DFT results

When a GaAl₂Sb₃(010) slab (space group Cm) (13.0 Å thick) is calculated with DFT (PBE) (remark: doubtful: it includes the strain energy of another functional's geometry), the surface energy is 0.49 J/m2.
When neutral Zn(Mg) in MgZnSi₂O₆ (space group R3) (40-site supercell, all Δμ = 0 relative to the elemental phases) is calculated with DFT (PBEsol), the defect formation energy is 3.01 eV.
We ran DFT (PBE) on C(N) (1-fold site) in a sheet of BiMoN₃ (dopant: C, 16.7%) (remark: doubtful) and found that its work function is 7.64 eV.
We ran PET-OMAD-S (machine-learned potential) on AlRe3 (space group Fm-3m) and found that its volume is 14.2 Å³/atom.
When ZrTiH2 (space group Pmmm) is calculated with r²SCAN+D3(BJ), the density of states within about 0.4 eV of the Fermi level is 0.534 states/eV per atom.
We ran optB88-vdW on the (100) surface of CoAl6 (space group I4/mmm) (7.0 Å film) (remark: doubtful: it includes the strain energy of another functional's geometry) and found that its surface energy is 1.48 J/m2.
When the (010) surface of LiInSe2 (space group Pna21) (12.8 Å film) is calculated with DFT (PBE), the electron affinity is 4.24 eV.
When S(N) in Ti₄C₃N (space group R3̄m) (on 1 of 4 sublattice sites) is calculated with DFT (PBE), the density of states within about 0.4 eV of the Fermi level is 0.230 states/eV per atom.
We ran r²SCAN+D4 on a two-dimensional (2D) nanosheet of CaH₄CdO₄ (space group P2/m) (3L) and found that its electron affinity is 1.55 eV.
We ran DFT (PBEsol) on a monoclinic hafnium(IV) oxide(010) slab (5.2 Å thick) and found that its ionization energy is 3.87 eV.
We ran r2SCAN meta-GGA on an Au₂InGa₂(0001) slab (space group P6₃/mmc) (6.6 Å thick) and found that its density of states within about 0.2 eV of the Fermi level is 0.381 states/eV per atom.
We ran rVV10 on neutral Liᵢ in HfNbS₄ (space group P3̄m1) (24-site supercell, all Δμ = 0 relative to the elemental phases) (remark: doubtful: it includes the strain energy of another functional's geometry) and found that its defect formation energy is -1.80 eV.
When zinc-blende Sn₀.₅Ge₀.₅ is calculated with DFT (PBE), the density is 5.291 g/cm³, the mean distance to the nearest neighbour is 2.692 Å, the mean distance from Ge to its 4 nearest neighbours is 2.692 Å and the mean distance from Sn to its 4 nearest neighbours is 2.692 Å.
When neutral V(Rh) (next to 10 Pt and 2 Rh) in Pt₅Rh₃ (space group I4/mmm) ((001)-oriented, in-plane biaxial strain of -0.5%, supercell size 32 atoms) is calculated with DFT (PBEsol), the mean outward shift of the defect site's first shell of neighbours is -0.040 Å and the largest shift of a host atom is 0.051 Å.
We ran HSE06@PBE on a Ga₃P₂As(010) slab (space group Imm2) (11.8 Å thick) and found that its electron affinity is 3.87 eV.
When neutral V(In) in InBPAs (space group P3m1) (36-site supercell, all Δμ = 0 relative to the elemental phases) is calculated with revTPSS (remark: doubtful: it includes the strain energy of another functional's geometry), the defect formation energy is 0.07 eV.
When Al(Ge) in Ge₂SiC (space group P4̄m2) (on 1 of 16 sublattice sites) is calculated with DFT-LDA, the density of states within about 0.4 eV of the Fermi level is 0.119 states/eV per atom.
When GST-124 (space group R3̄m) is calculated with PET-MAD-S 1.6 (machine-learned potential), the volume is 29.9 Å³/atom.
We ran DFT (PBE) on Al₇P₃Sb₄ (space group C2) and found that its density is 3.553 g/cm³, its mean distance to the nearest neighbour is 2.480 Å, its lattice constant a is 13.16 Å, its lattice constant b is 5.912 Å, its lattice constant c is 9.339 Å and its β of the conventional cell is 98.40 °.
We ran PET-OMat-S (machine-learned potential) on TiCo (space group P4/mmm) and found that its bulk modulus is 147 GPa. Measurements on TiCo (Pm-3m) find a bulk modulus of 154 GPa.
We ran rev-vdW-DF2 on a two-dimensional (2D) nanosheet of SnSTe (space group P3m1) (3L) (remark: doubtful) and found that its work function is 5.73 eV.
When a neutral Si vacancy (next to 1 Ge and 3 Si) in GeSi4C (space group P3m1) (24-atom cell, from the pure elements) is calculated with DFT-LDA (remark: doubtful: it includes the strain energy of another functional's geometry), the defect formation energy is 2.21 eV.
When a neutral B vacancy in WB4 (space group Immm) (40-atom cell, W-rich) is calculated with r2SCAN meta-GGA, the defect formation energy is 2.16 eV.
We ran optB88-vdW on the (010) surface of HfNb2TiC4 (space group C2/m) (4.7 Å film) and found that its work function is 4.07 eV.
When Ge(Al) (next to 2 Ag, 6 Al and 4 Cu) in AgCuAl₂ (space group P2/m) (with 12.5% germanium and +2.4% equibiaxial strain parallel to (001) in the ordered crystal's frame) is calculated with PBE+D3(BJ), the density of states within about 0.4 eV of the Fermi level is 0.342 states/eV per atom.
We ran PBE+D4 on Ba2SrCl6 (space group P-62m) and found that its mean electron mass is 0.57 m_e.
When ZrTiAl₂Sb₂ (space group F222) is calculated with DFT (PBEsol) (remark: doubtful: it includes the strain energy of another functional's geometry), the energy of formation is -0.43 eV/atom.
When a pyrite-type silicon diphosphide(001) slab (space group Pa3̄) (8.5 Å thick) is calculated with MS2, the work function is 5.07 eV.
We ran DFT (PBE) on Mn(Al) in B2 AlRh (space group Pm3̄m) (on 1 of 16 sublattice sites) and found that its lattice constant a is 3.005 Å, its mean distance from the doped site to its 8 nearest neighbours is 2.634 Å and its change in volume per atom is 0.304 %.
We ran r2SCAN meta-GGA on a TiSi2-type titanium digermanide(010) slab (6.5 Å thick) and found that its work function is 4.65 eV.
We ran DFT (PBE) on F(O) (site 2 of 3) in theta-aluminum(III) oxide (dopant: F, 8.33%) and found that its net spin moment of the cell is 1 μB and its largest spin moment on one atom is 0.062 μB.
We ran LAK on the (11-20) surface of CsInO2 (space group P63/mmc) (5.1 Å film) and found that its electron affinity is 1.92 eV.